Task: estimate the HSE06 result for MgLa3S (space group Pmmm).
Answer: V/N 33.5 Å³ per atom

Task: estimate the SCAN result for Ga6N2P3Sb (space group Pm).
Answer: calculated bandgap energy 0.00 eV

Q: What does MACE-MPA-0 (machine-learned potential) give for Al2Ga3As2Sb3 (space group I-4m2)?
A: The lowest zone-center optical phonon frequency (negative if imaginary) is 47.93 cm⁻¹.

Task: estimate the r2SCAN result for MgPb3S4 (space group R-3m).
Answer: mass density 6.604 g/cm3, mean distance to the closest neighbouring atom 2.864 Å, cell length a 4.069 Å, c lattice constant 40.73 Å and average nearest-neighbor distance at the 6-coordinate Mg site 2.716 Å

Q: What does PBEsol give for Nb2VCr2N5 (space group P-1) (ordered, space group C2/m)?
A: The V/N is 9.3 Å³ per atom.

Q: What does PBEsol give for NiCo2Fe (space group I-4m2) ((001) plane strained biaxially by +1.6%)?
A: The V/N is 10.7 Å³ per atom.

Q: What does PBEsol give for TlCuPdZr (space group F-43m) (keeping the ZrPdAuTl lattice)?
A: The mean density of states in a window of roughly ±0.2 eV centred on E_F is 0.419 states/eV per atom and the average v_F is 4.861 10⁵ m/s.

Q: What does r²SCAN+rVV10 give for C2H2Cl4 (space group P21/c)?
A: The V/N is 16.9 Å³ per atom.
Measurements on C2H2Cl4 (P21/c) find a volume of 18.25 Å³/atom (150 K, diffraction).

Task: estimate the PET-OMat-S (machine-learned potential) result for Ni3PdPtFe5 (space group Amm2) (remark: without LO-TO splitting).
Answer: maximum zone-center phonon frequency (no LO-TO splitting) 261 cm⁻¹

Task: estimate the PBEsol result for Ga4AgCuPt2 (space group Pm) (remark: without LO-TO splitting).
Answer: maximum zone-center phonon frequency (no LO-TO splitting) 241 cm⁻¹

Task: estimate the r2SCAN result for Nb2WSiGe5 (space group C2).
Answer: V/N 15.5 Å³ per atom

Task: estimate the MACE-MPA-0 (machine-learned potential) result for In3PtMn2 (space group P4/mmm).
Answer: Hill-averaged shear modulus G_H 29.06 GPa, VRH Young's modulus 77.26 GPa, single-crystal elastic constant C11 100.0 GPa, single-crystal elastic constant C12 58.51 GPa, single-crystal elastic constant C13 65.41 GPa and single-crystal elastic constant C33 101.8 GPa

Q: What does HSE06 give for Zn4Sr2Ba (space group Immm)?
A: The mean density of states in a window of roughly ±0.2 eV centred on E_F is 0.782 states/eV per atom.

Q: What does r2SCAN give for AlRu4Nb3 (space group R-3m)?
A: The Hill-averaged shear modulus G_H is 55.92 GPa, the VRH Young's modulus is 156.0 GPa, the single-crystal elastic constant C11 is 369.3 GPa, the single-crystal elastic constant C12 is 197.6 GPa, the single-crystal elastic constant C13 is 182.8 GPa and the single-crystal elastic constant C33 is 360.9 GPa.

Q: What does HSE06+D3 give for tetragonal CHN (space group I4mm) (at 0.5 GPa)?
A: The relative volume change is -6.630 %.

Q: What does r2SCAN give for PdCaPO6 (space group P312) (keeping the BaPdPO6 lattice)?
A: The K_0 is 56 GPa.